First-principles data

With r²SCAN+rVV10, we obtain for orthorhombic BaAuInBi (space group Cmcm) an E_f of -0.70 eV/atom. With HSE06, we obtain for trigonal CaMgZnP2 (space group P3m1) an E_f of -0.95 eV/atom. With r²SCAN, we obtain for cubic Mg2RuGe (space group F-43m) an E_f of -0.01 eV/atom. Calculations on Tb4O3Cl6 (space group P-31m) with r²SCAN+rVV10 yield an E_f of -3.26 eV/atom. With r²SCAN+rVV10, we obtain for tetragonal SrHgCl (space group P4/nmm) an E_f of -1.59 eV/atom. With r²SCAN, we obtain for tetragonal Ni3GaAl3Si2 (space group I-4m2) an E_f of -0.48 eV/atom. With r²SCAN, we obtain for tetragonal Rb2TeO4 (rubidium tellurate) (space group P4_122) an E_f of -1.52 eV/atom. With r²SCAN, we obtain for CsCl-type AgBr (space group Pm-3m) an E_f of -0.28 eV/atom. Measurements on AgBr (Fm-3m) find a formation enthalpy of -100.4 kJ/mol (298.15 K). Calculations on NaAsF6 (space group Pn-3) with r²SCAN+rVV10 yield an E_f of -2.61 eV/atom. Calculations on tetragonal SrHg3Ge (space group P4/mmm) with r²SCAN yield an E_f of -0.32 eV/atom. With PBEsol, we obtain for orthorhombic LaIn2 (space group Imma) an E_f of -0.56 eV/atom. With r²SCAN, we obtain for tetragonal NaGaTe2 (space group I-42d) an E_f of -0.72 eV/atom. With r²SCAN, we obtain for Ta2N (space group P-31m) an E_f of -1.03 eV/atom. In the lab, Ta2N (P-31m) shows a formation enthalpy of -270.7 kJ/mol (298.15 K, combustion bomb calorimetry). Calculations on orthorhombic TlInBi (space group Imm2) with r²SCAN yield an E_f of 0.03 eV/atom. With r²SCAN, we obtain for tetragonal CsCd4As2I3 (space group P-4m2) an E_f of -0.66 eV/atom. Calculations on rhombohedral Bi2Ti2SnAs2O12 (space group R3) with r²SCAN yield an E_f of -1.96 eV/atom. Calculations on rhombohedral CsLaO2 (space group R-3m) with r²SCAN yield an E_f of -2.80 eV/atom. With r²SCAN, we obtain for Li2MgSn (space group F-43m) an E_f of -0.40 eV/atom. With r²SCAN, we obtain for cubic MoSI (space group F-43m) an E_f of -0.73 eV/atom. With PBEsol, we obtain for tetragonal KNi2As2 (space group I4/mmm) an E_f of -0.38 eV/atom. Calculations on rhombohedral Cu2TeBr6 (space group R-3) with r²SCAN+rVV10 yield an E_f of -0.36 eV/atom. With r²SCAN, we obtain for Li2B2Se5 (space group Cmme) an E_f of -0.59 eV/atom. With r²SCAN+rVV10, we obtain for tetragonal NaCaAs (space group P4/nmm) an E_f of -1.02 eV/atom. Calculations on triclinic CNOF5 (space group P1) with rev-vdW-DF2 yield an E_f of -1.38 eV/atom.